| Formula | Space group | System | Functional | Remark | Result | experiment |
|---|---|---|---|---|---|---|
| Si-II | - | (110) surface, 11.9-Å-thick slab | DFT-PBE | - | ⟨dNN⟩ 2.458 Å; slab thickness between the outermost nuclei 10.12 Å; shortest nearest-neighbor distance 2.433 Å | - |
| Nb2TaTiN4 | P3m1 | V_N[0] center (next to 3 Nb and 3 Ta), 32 atoms per supercell | DFT-PBEsol | - | mean density of states in a window of roughly ±0.4 eV centred on EF 0.374 states/eV per atom | - |
| tetragonal perovskite HfSrO3 | - | - | HSE06@PBE | - | theoretical width of the largest electronic gap close to EF 5.835 eV; theoretical energy of the lowest unoccupied state relative to the highest occupied state 5.835 eV | HfSrO3 (cubic perovskite, Pm-3m): band gap = 6.1 eV |
| Pt8GeSi7 | Pm | - | DFT-PBEsol | - | a-axis length 5.608 Å; b lattice parameter 7.239 Å; unit cell dimension c 5.934 Å; angle between the a and c axes of the conventional cell 90.09 degrees | - |
| SnSi5C4Ge2 | P3m1 | - | DFT-PBEsol | - | mean density of states in a window of roughly ±0.4 eV centred on EF 0.159 states/eV per atom | - |
| B20 NiSi | P213 | - | DFT-PBEsol | - | DOS at EF 0.311 states/eV per atom | - |
| 4H-ZnSe | P63mc | (10-10) surface, 3.5-Å-thick slab | DFT-r2SCAN | - | ⟨dNN⟩ 2.367 Å; slab thickness between the outermost nuclei 2.204 Å; shortest nearest-neighbor distance 2.366 Å | - |
| WMoSe4 | C2/m | sheet, 3 layers | PBE+D3(BJ) | - | cleavage energy 0.59 J/m² | - |
| SnTiS3Se | P3m1 | V_S[0] center (site 2 of 3), +1.6% biaxial strain in the (0001) plane, 24-atom supercell | PBE+rVV10L | doubtful: the moment doesn't fit the electron count, so bands are partly filled on this k-mesh | total spin magnetic moment of the cell 1.849 Bohr magnetons; maximum site-projected spin moment 0.498 Bohr magnetons | - |
| AgLiCl2 | P4/mmm | (110) surface, 10.7-Å-thick slab | MS2 | - | theoretical Eg^dir 3.035 eV | - |
| In5GaS6 | - | Zn substituting for In (site 2 of 3) in a sheet, 1 in 15 | MACE-MPA-0+D3(BJ) (machine-learned potential) | - | ΔE_sub 0.36 eV | - |
| orthorhombic MgGeN2 | Pna21 | (100) surface, 13.8-Å-thick slab | DFT-PBEsol | - | ionisation energy 4.90 eV | - |
| Mo3WTe8 | Pmm2 | V_Te[0] center (site 3 of 4), 24 atoms per supercell | PBE0@PBE | - | theoretical width of the largest electronic gap close to EF 1.230 eV; theoretical energy of the lowest unoccupied state relative to the highest occupied state 1.230 eV | - |
| GeIn2Te4 | R-3m | isolated sheet, 1-layer-thick film | LDA (VWN) | - | mean density of states in a window of roughly ±0.2 eV centred on EF 0.236 states/eV per atom | - |
| PdNiIn3 | P3m1 | - | PET-OMat-S (machine-learned potential) | - | bulk modulus B0 89 GPa | - |
| Sn2CGe | Pmn21 | (100) surface, 3.9-Å-thick slab | DFT (LDA) | doubtful: it includes the strain energy of another functional's geometry | specific surface energy 0.83 J/m² | - |
| Zn2SeS | P-4m2 | - | rSCAN | - | enthalpy of mixing ΔH_mix from the F-43m end members ZnS and ZnSe 10.38 meV atom⁻¹ | - |
| luzonite Ga3AlAs4 | P-43m | - | HSEsol | doubtful: it includes the strain energy of another functional's geometry | enthalpy of mixing ΔH_mix from the F-43m end members AlAs and GaAs 2.313 meV atom⁻¹ | - |
| In2PtSr | Cmcm | (001) surface, 8.0-Å-thick slab | DFT-PBEsol | doubtful: it includes the strain energy of another functional's geometry | specific surface energy 1.10 J/m² | - |
| AlGaP2 | I-42d | (110) surface, 7.7-Å-thick slab | DFT-PBEsol | - | ⟨dNN⟩ 2.332 Å; slab thickness between the outermost nuclei 6.219 Å; shortest nearest-neighbor distance 2.321 Å | - |
| Ti4C3N | R-3m | V_N[0] center, 32 atoms per supercell | DFT-PBE | - | mean density of states in a window of roughly ±0.4 eV centred on EF 0.238 states/eV per atom | - |
| NiPtSi2 | Pmc21 | (010) surface, 17.4-Å-thick slab | r²SCAN+rVV10 | - | mean density of states in a window of roughly ±0.2 eV centred on EF 0.404 states/eV per atom | - |
| CoAgAl4 | R-3m | Pd substituting for Co, 1 in 4 | DFT-PBE | - | ΔE_sub -0.87 eV | - |
| zinc-blende InP | F-43m | (110) surface, 10.5 Å film | HSEsol | - | electron affinity 3.92 eV | electron affinity = 4.4 eV ((110) face, derived from the photoelectric threshold) |
| Pd5Co9 | P3m1 | Fe_Co center (site 4 of 9), dopant: Fe, 11.1% | DFT-PBE | - | mean density of states in a window of roughly ±0.4 eV centred on EF 1.025 states/eV per atom; spin polarization P close to the Fermi level -64.81 %; total spin magnetic moment of the cell 18.2 Bohr magnetons; maximum site-projected spin moment 2.731 Bohr magnetons | - |
| SnSi4C5 | P3m1 | Bi_Sn center, 1-in-4 replacement | r²SCAN+rVV10 | - | total spin magnetic moment of the cell 1 Bohr magnetons; maximum site-projected spin moment 0.291 Bohr magnetons | - |
| NbHfC2 | R-3m | (11-20) surface, 4.8-Å-thick slab | DFT-PBEsol | - | work function φ 3.91 eV | - |
| In4P3As | Amm2 | - | vdW-DF-cx | - | mean atomic volume 26.9 Å³/atom | - |
| SnSi3Ge2C2 | Cm | - | GFN1-xTB (tight binding) | doubtful: the cell and its end members may not have kept one structure | enthalpy of mixing ΔH_mix from the Cm end members SnSi3Ge4 and SnSi3C4 102.3 meV atom⁻¹ | - |
| Cu3AgO2 | Cmce | - | MACE-MPA-0 (machine-learned potential) | - | mean atomic volume 14.6 Å³/atom | - |
| wurtzite GaP | P63mc | (11-20) surface, 7.8 Å film | DFT-PBEsol | doubtful: it includes the strain energy of another functional's geometry | specific surface energy 0.76 J/m² | GaP (F-43m): surface energy = 2.6 J/m² (single crystal, (100) face, indentation bend fracture) |
| InAgGe2O6 | R-3 | - | PBE+D3(BJ) | - | effective mass of electrons 0.31 m_e | - |